With HSE06@PBE, we obtain for GeSiN2O (Cm) (+3% uniaxial strain along [010]) a calculated bandgap energy of 4.7 eV. Calculations on CrAs (Pnma) (-1.6% biaxial strain in the (100) plane) with GGA-PBE yield an electronic DOS in a window of about ±0.2 eV centered on the Fermi energy of 0.509 states/eV per atom, a spin polarization around the Fermi energy of -9.90 % and a max. atomic spin moment ms of 2.289 μ_B. As measured, unstrained CrAs (MnP type, Pnma) has an ordered moment of 1.7 μB (for Cr, double-helical magnetic order). With revPBE, we obtain for In₃GaP₂As₂ (Cm) (remark: doubtful: the gap is so narrow that the bands may be crossed or inverted) a calculated Eg (direct) of 0.031 eV. With GGA-PBEsol, we obtain for GeSi2O6 (C222) (+2% biaxial strain in the (100) plane, other dimensions held) (remark: doubtful) a mh* (harmonic average over directions) of 2.904 mₑ. Calculations on Ta3VO10 (Pm) (+0.75% biaxial strain in the (100) plane) with GGA-PBEsol (remark: doubtful) yield a distance from tantalum to the closest atom in its first coordination shell of 1.862 Å and an out-of-plane strain normal to (100) of -0.448 %. With r²SCAN, we obtain for TiMoN₂ (titanium molybdenum nitride) (P3̄m1) (on the lattice of ZrMoN2) a nearest-neighbor distance averaged over all atoms of 2.230 Å and a Ti-site bond length averaged over the 6 nearest neighbours of 2.210 Å. Calculations on InN (indium nitride) (-1.5% biaxial strain in the (10-10) plane) with GFN1-xTB (tight binding) (remark: without LO-TO splitting) yield a highest optical phonon frequency at Γ of 439 cm^-1. Measurements on InN (F-43m) find a highest zone-centre phonon of 457 cm⁻¹ (film, Raman scattering). With LDA, we obtain for a sheet of Sb₂S₃ a calculated Eg (direct) of 0.960 eV. Calculations on a sheet of SnO₂ (tin oxide) with r²SCAN yield a nearest-neighbor distance averaged over all atoms of 2.086 Å, a thickness t measured between outermost atomic centres of 1.974 Å, a lattice parameter along the a axis of 3.183 Å and an O-site bond length averaged over the 3 nearest neighbours of 2.086 Å. With PBE+D4, we obtain for antifluorite Li2Te (Fm-3m) a cell volume per atom of 22 Å³/atom. In the lab, it shows a volume of 22.93 Å³/atom (diffraction). With TASK, we obtain for the Na-Mn-Bi compound NaMnBi (P4/nmm) (-0.75% biaxial strain in the (110) plane) a mh* (harmonic average over directions) of 0.321 mₑ and a max. atomic spin moment ms of 4.329 μ_B. Experiment gives unstrained NaMnBi (PbFCl type, P4/nmm) an ordered moment of 4.58 μB (for Mn, extrapolated to 0 K). With PW91, we obtain for wurtzite GaAs (P6₃mc) a compression modulus of 61 GPa. Measurements on GaAs (F-43m) find a bulk modulus of 74.7 GPa.